Computed values

Compound	Symmetry	System	Method	Remark	Result	observed
PtSnO	P-1, triclinic	-	r2SCAN+rVV10	-	ΔEf -1.15 eV per atom	-
La3Ru7	R-3m	-	DFT-r2SCAN	the magnetic order is undecided	largest atomic magnetic moment 0.86 μ_B; μ_0M_s 0.14 T; absolute DOS spin polarization at EF 17 %	-
Sn3S5	Cmcm, orthorhombic	-	r2SCAN+rVV10	-	ΔEf -0.45 eV per atom	-
TiWN2	P4/mmm, tetragonal	-	DFT-r2SCAN	-	W d-projected density of states at the Fermi level 0.94 per eV per W atom	-
SrBr2Cl4	Cmce	-	r2SCAN+rVV10	-	ΔEf -1.28 eV per atom	-
LaMnRuO6	P312	-	r2SCAN+rVV10	-	magnetic moment 0.00 Bohr magnetons per atom	-
KFeO2 (potassium ferrite)	I-42d, tetragonal	-	r2SCAN+U	-	largest atomic magnetic moment 3.69 μ_B; μ_0M_s 0.00 T; lowest energy among non-FM spin configurations, referenced to FM -305 meV per magnetic atom	KFeO2 (Pbca): ordered moment = 3.91 μB (for Fe, neutron powder diffraction)
V3B4	Immm, orthorhombic	-	DFT-r2SCAN	-	average volume per atom 8.4 Å³ per atom	volume = 8.62 Å³/atom (295 K, diffraction)
MnP (manganese phosphide)	P63/mmc, hexagonal	-	DFT-r2SCAN	-	largest atomic magnetic moment 3.02 μ_B; μ_0M_s 0.00 T; absolute DOS spin polarization at EF 0.00 %; lowest energy among non-FM spin configurations, referenced to FM -36.6 meV per magnetic atom	MnP (Pnma): ordered moment = 1.3 μB (for Mn), saturation moment per atom = 0.645 μB (0 K)
Ti3Nb2Mn6Sn	P-3m1, trigonal	-	DFT-r2SCAN	-	ΔEf -0.09 eV per atom	-
MnO (manganese(II) oxide)	P42/mnm, tetragonal	(100) surface plane	r2SCAN+U	-	E_vac − E_VBM 4.41 eV	-
CuGaGeP3	C2221, orthorhombic	-	r2SCAN+rVV10	-	density 4.39 g/cm³; decomposition energy (negative if stable) 57 meV/atom; cohesion energy 3.86 eV per atom; DOS at EF 0.16 per eV per atom	-
FeCoRhSbAs4	P21/c, monoclinic	-	r2SCAN+rVV10	-	ΔEf -0.22 eV per atom	-
ZnInMoO4	Imma, orthorhombic	-	r2SCAN+U	-	rigidity modulus 43 GPa; E 119 GPa	-
CuFeO2	I213	-	r2SCAN+U	-	net magnetization μ₀M with unconstrained spin directions 0.00 T; stabilisation of the most favourable collinear or non-collinear magnetic structure with respect to FM 193 meV per magnetic atom	-
ReSi18N30H11	P1, triclinic	start: r²SCAN	GW (G0W0 from r2SCAN)	-	calculated E_gap 2.45 eV	-
YCu3O3	R-3c, rhombohedral	-	DFT-r2SCAN	-	magnetic moment 0.00 Bohr magnetons per atom	-
Ni3GaAs3	Pmn21, orthorhombic	-	r2SCAN+rVV10	-	average volume per atom 14.8 Å³ per atom	-
Al2O3 (aluminum oxide)	Cc, monoclinic	-	DFT-r2SCAN	-	density 2.69 g/cm³; decomposition energy (negative if stable) 151 meV/atom; cohesion energy 6.30 eV per atom	Al2O3 (hexagonal, R-3c): density = 3.99 g/cm³ (298 K); Al2O3 (phase not stated): cohesive energy = 3076 kJ/mol (298.15 K, enthalpy of atomisation at 298 K)
Rb4NaGeO3(NH)(NH2)	P-1, triclinic	-	DFT-r2SCAN	-	average volume per atom 17.9 Å³ per atom	-
Mn3CoSb5	P63mc, hexagonal	-	r2SCAN+rVV10	-	density 7.25 g/cm³; decomposition energy (negative if stable) 104 meV/atom; cohesion energy 3.37 eV per atom; DOS at EF 0.45 per eV per atom	-
Cd3CoFeCr7S16	P63mc, hexagonal	-	DFT-r2SCAN	-	largest atomic magnetic moment 3.77 μ_B; μ_0M_s 0.00 T; lowest energy among non-FM spin configurations, referenced to FM -67 meV per magnetic atom	-
CoPt4Be3	P4/mmm	-	DFT-r2SCAN	-	density 15.12 g/cm³; decomposition energy (negative if stable) 25 meV/atom; cohesion energy 5.48 eV per atom; DOS at EF 0.26 per eV per atom	-
TeO2F2	P21/c, monoclinic	-	DFT-HSE06	-	calculated direct band gap 4.14 eV	-
Fe4Al	I4/m, tetragonal	-	DFT-r2SCAN	-	ΔEf -0.09 eV per atom	-
BiPd2ZrS6	P21/m, monoclinic	-	r2SCAN+rVV10	-	average volume per atom 21.5 Å³ per atom	-
Ca2SnI3	P3m1, trigonal	gap: HSE06, wavelength: 589, thickness: 500	an independent-particle absorption spectrum (r2SCAN+rVV10, shifted to HSE06's gap)	-	calculated optical absorption edge minus bandgap 0.42 eV; RI at 589 nm 2.98; optical birefringence at 589 nm 0.616	-
Na4SnTe4	P-421c	-	DFT-r2SCAN	-	average volume per atom 33.8 Å³ per atom	Na4SnTe4 (P212121): volume = 32.46 Å³/atom (diffraction)
LaTiAs2	Pnma, orthorhombic	-	r2SCAN+rVV10	-	ΔEf -1.36 eV per atom	-
TiPd2Cu	P4/mmm, tetragonal	-	DFT (LDA)	-	magnetic moment 0.00 Bohr magnetons per atom	-
TaO2(NO3)	Cmme, orthorhombic	-	r2SCAN+rVV10	-	magnetic moment 0.00 Bohr magnetons per atom	-
manganese metasilicate clinopyroxene(110) surface	-	-	r2SCAN+U	-	E_surf 0.84 J m-2	-